α-mercurous molybdate in #15, sheet, 2-layer / HSE06@PBE / computed band gap: 3.07 eV
In2Ga2MgCdO8 in Pm / SCAN / computed band gap: 1.75 eV
CdZn₃S₂Se₂ in #35 / PBE+D3(BJ) / computed band gap: 1.33 eV
SnPtS3Se in Pm / HSE06@PBE / computed band gap: 1.05 eV
GeSiO4 in C2221 / DFT (PBE) / computed band gap: 4.07 eV
Fe-Co-Pd compound Fe₂CoPd in #63, (001) face, slab thickness = 4.0 Å / DFT (PBEsol) / computed band gap: 0.00 eV
Ni-Cu-Al compound NiCuAl₂ in #44, (100) face, slab thickness = 6.9 Å / DFT (PBEsol) / computed band gap: 0.00 eV
Zr2Al in I4/mcm, (101) surface, 16.9 Å film / DFT (PBE) / computed band gap: 0.00 eV; vs observed: bulk Zr2Al (phase not stated): band gap = 0 eV (metallic, no gap)
Ga4AlSb5 in R3m, (11-20) surface, 8.8 Å film / r2SCAN+D3(BJ) / computed band gap: 0.83 eV; vs observed: Al0.2Ga0.8Sb (alloy, F-43m): band gap = 0.94 eV (300 K, cast ingot, p-type 8.6e17 to 2.8e18 cm-3, optical)
Ba₂ZrPbO₆ (barium zirconium lead oxide) in #225 / TASK / computed band gap: 3.12 eV
β-germanium nitride(0001) surface in #176, slab thickness = 6.2 Å / HSE06 hybrid DFT / computed band gap: 2.16 eV
ordered CdI₁.₅Cl₀.₅ in #166 / optB86b-vdW / computed band gap: 1.88 eV
In2AlGaO6 in Cm / B3LYP / computed band gap: 3.70 eV
Sn, (110) film, about 10 Å thick / DFT (PBEsol) / computed band gap: 0.00 eV
Pb4SnTeS4 in Cm / DFT (PBEsol) / computed band gap: 0.22 eV
ordered Al₀.₂₅Ga₀.₇₅N in #215 / HSE06@PBE / computed band gap: 3.40 eV; vs observed: Al0.25Ga0.75N (alloy): optical gap = 4.2 eV (film, nanostructure, 10 K, approximate absorption edge, waveguide layer in GaN quantum dot heterostructure, photoluminescence excitation)
InGa3N4 in Cm / DFT-LDA / computed band gap: 1.03 eV; vs observed: InGa3N4 (alloy, P63mc): band gap = 2.55 eV (film, 105 nm, 295 K, optical transmission)
WS₂ (tungsten disulfide), sheet / GFN1-xTB (tight binding) / computed band gap: 2.16 eV
PdPt3SiGe3 in I4mm / DFT-LDA / computed band gap: 0.00 eV
TaTiZnSi (tantalum titanium zinc silicide) in #69 / DFT (PBEsol) / computed band gap: 0.00 eV
Rh3Si2 in P-3m1, (0001) surface, 10.1 Å film / DFT (PBE) / computed band gap: 0.00 eV
Na₄IrO₄ (sodium iridium oxide) in #87, (001) face, slab thickness = 7.0 Å / DFT (PBEsol) / computed band gap: 0.00 eV
AlBP₂ in #115 / GW (G0W0@PBE) / computed band gap: 1.44 eV
Ca-La-Pb compound Ca₃La₃Pb₂ in #166 / r2SCAN meta-GGA / computed band gap: 0.00 eV